{"compound": "Mn2IrCo2PdAl2", "space_group": "P-4m2", "method": "PBEsol", "lattice constant a [Å]": 4.156, "unit-cell edge length c [Å]": 5.836, "crystallographic density Dx [g/cm³]": 9.560, "mean nearest-neighbor separation [Å]": 2.532}
{"compound": "Cu₂ThSb₂", "space_group": "P-3m1", "system": "+2.25% (0001) biaxial strain, out-of-plane dimension fixed", "method": "SevenNet-l3i5 (machine-learned potential)", "strain-induced change in total energy [meV atom⁻¹]": 9.884, "half-trace of the in-plane stress tensor (compression negative) [GPa]": 2.820}
{"compound": "CdNaRbTe₂", "space_group": "Cm", "method": "PBEsol", "CBM effective mass [m_0]": 0.17}
{"compound": "KClF₆", "space_group": "R-3m", "system": "+1.6% (11-20) biaxial strain, out-of-plane dimension fixed", "method": "HSE06", "mean nearest-neighbor separation [Å]": 1.938, "minimum first-shell distance around K [Å]": 3.103, "first-shell K bond distance (max.) [Å]": 3.139}
{"compound": "MoB", "space_group": "I41/amd", "system": "+2% uniaxial strain along [001]", "method": "HSEsol", "cell volume per atom [A^3/atom]": 10.1, "measured": "unstrained MoB (I41/amd): volume 10.23 Å³/atom (diffraction)"}
{"compound": "Al2SeS", "space_group": "P-6m2", "method": "LDA", "remark": "without LO-TO splitting", "highest-frequency Γ mode without LO–TO splitting [cm-1]": 482}
{"compound": "Pt₂Sr₂SiGe₅", "space_group": "Amm2", "method": "MACE-MPA-0 (machine-learned potential)", "shear modulus (VRH average) [GPa]": 31.52, "polycrystalline Young's modulus (Hill) [GPa]": 82.79, "Poisson's ratio (Voigt–Reuss–Hill average)": 0.313, "longitudinal acoustic velocity (polycrystalline average) [km/s]": 3.888, "vt (polycrystal) [km/s]": 2.028, "θD^el [K]": 245.9}
{"compound": "GaAl₃BP₅", "space_group": "Cm", "system": "+1% [001] uniaxial strain", "method": "HSE06", "first-shell B bond distance (max.) [Å]": 2.153, "mean ε_trans [%]": -0.299}
{"compound": "LiBi", "space_group": "P63/mmc", "method": "r2SCAN", "remark": "doubtful", "mean density of states in a window of roughly ±0.2 eV centred on EF [states/eV per atom]": 0.368}
{"compound": "silicon diselenide (SiSe₂)", "space_group": "P-3m1", "method": "M06-SX", "theoretical minimum direct energy gap [eV]": 2.084, "hole conductivity effective mass (directional harmonic mean) [m_0]": 0.342}
{"compound": "Ti2GaN", "space_group": "R-3m", "method": "MACE-MPA-0 (machine-learned potential)", "B0 [GPa]": 146, "measured": "Ti2GaN (MAX 211): bulk modulus 189 GPa (anvil cell compression)"}
{"compound": "ZnAg₃YLa", "space_group": "Cm", "system": "-1% biaxial strain parallel to (100)", "method": "PBEsol", "mean density of states in a window of roughly ±0.2 eV centred on EF [states/eV per atom]": 0.648, "strain-induced change in total energy [meV atom⁻¹]": 1.244, "half-trace of the in-plane stress tensor (compression negative) [GPa]": -0.874}
{"compound": "BaLiSeF", "space_group": "P4/nmm", "method": "PBEsol", "crystallographic density Dx [g/cm³]": 4.831, "mean nearest-neighbor separation [Å]": 2.594, "lattice constant a [Å]": 4.250, "unit-cell edge length c [Å]": 9.220, "average of the 4 shortest interatomic distances from the Ba site [Å]": 2.611}
{"compound": "L11 PtCu", "space_group": "R-3m", "system": "-1.5% uniaxial strain along [11-20], other dimensions held", "method": "PBEsol", "mean density of states in a window of roughly ±0.2 eV centred on EF [states/eV per atom]": 0.417, "Fermi velocity averaged over the Fermi surface [10⁵ m/s]": 7.580, "strain-induced change in total energy [meV atom⁻¹]": 3.932, "σ (uniaxial, tension positive) [GPa]": -6.263}
{"compound": "VAg₃Sc₃Se₈", "space_group": "R-3m", "method": "HISS", "magnetization M [μB per atom]": 0.12}
{"compound": "CuFr₂Cl₅", "space_group": "P4/mmm", "method": "r2SCAN", "formation energy from the elements [eV atom⁻¹]": -1.40}